Calculated properties

When chalcopyrite BeSiP2 is calculated with optB86b-vdW, the atomic volume is 16.7 Å3/atom. We ran r²SCAN on Ti4ScN5 (space group Immm) and found that its atomic volume is 9.8 Å3/atom. When YRhGa3Ge (space group I4/mmm) is calculated with r²SCAN, the atomic volume is 17.6 Å3/atom. We ran HSE on Be2CaAs2 (space group P-3m1) and found that its atomic volume is 17.6 Å3/atom. When GaZnPS (space group R3m) is calculated with r²SCAN, the atomic volume is 20.0 Å3/atom. We ran r2SCANh on CuRbO2 (space group Cmcm) and found that its atomic volume is 19.3 Å3/atom. Measurements on it find a volume of 19.50 Å³/atom (diffraction). When NiAs-type baria is calculated with r2SCAN0, the atomic volume is 20.3 Å3/atom. When InAsSe (space group C2/m) is calculated with vdW-DF-cx, the atomic volume is 25.4 Å3/atom. We ran r²SCAN on Be2GeSiAs4 (space group I-4) and found that its atomic volume is 19.4 Å3/atom. When BaPd2In (space group Pmmn) is calculated with r²SCAN, the atomic volume is 25.9 Å3/atom. We ran r²SCAN on VGdB4 (space group Pbam) and found that its atomic volume is 10.2 Å3/atom. When In4Y3 (space group R-3) is calculated with r²SCAN, the atomic volume is 26.2 Å3/atom. We ran r²SCAN on AgCd (space group Pm-3m) and found that its atomic volume is 18.7 Å3/atom. When it is measured, the volume is 18.46 Å³/atom (diffraction). When ZnCd4Te5 (space group I-4) is calculated with r²SCAN, the atomic volume is 33.8 Å3/atom. When CaUO8Se2 (space group P-1) is calculated with HSE06+D3, the atomic volume is 14.9 Å3/atom. When CrP (space group Pnma) is calculated with r²SCAN, the atomic volume is 13.9 Å3/atom. Measurements on it find a volume of 12.47 Å³/atom (diffraction). We ran r²SCAN on Ag2MnSnS4 (space group Pmn21) and found that its atomic volume is 23.6 Å3/atom. When Na5AuAs2 (space group P63/mmc) is calculated with r2SCAN+rVV10, the atomic volume is 24.3 Å3/atom. When La4Mg3Sn (space group R-3m) is calculated with r²SCAN, the atomic volume is 31.2 Å3/atom. We ran r2SCAN+rVV10 on Pd5Te6 (space group C2/m) and found that its atomic volume is 23.3 Å3/atom. We ran r²SCAN on CaMgAsO4F (space group C2/c) and found that its atomic volume is 12.1 Å3/atom. As measured, CaMgAsO4F (C2/c) has a volume of 12.11 Å³/atom (diffraction). When Ga3LaSr (space group Cmcm) (nonmagnetic calculation) is calculated with r2SCAN+rVV10, the atomic volume is 26.2 Å3/atom. We ran r²SCAN on Y2PS (space group R-3m) and found that its atomic volume is 22.1 Å3/atom. When BiAgOTe (space group P4/nmm) is calculated with HSE, the atomic volume is 21.1 Å3/atom.